bulk Janus 3R-molybdenum sulfoselenide by HSE06 hybrid DFT => calculated smallest direct gap 2.01 eV, calculated energy gap including spin-orbit interaction 1.35 eV [experimental value: MoSeS (P3m1): optical gap = 1.78 eV (film, 1 layer, 0 K, photoluminescence of the neutral exciton)]
C14H10BrN3O3 (P1) by r2SCAN meta-GGA => r2SCAN-calculated gap in the absence of spin-orbit effects 2.26 eV
AcWO4Br (C2/m) by r2SCAN meta-GGA => average volume of actinium atoms by Bader partitioning 22.5 Å^3, average volume of tungsten atoms by Bader partitioning 11.8 Å^3, average volume of oxygen atoms by Bader partitioning 18.2 Å^3, average volume of bromine atoms by Bader partitioning 40.3 Å^3
triclinic C$_{15}$H$_{19}$N (P-1) by r²SCAN+rVV10 => convex hull distance ΔE$_{hull}$ 134 meV/atom, cohesive energy 4.76 eV/atom, density 1.23 g/cc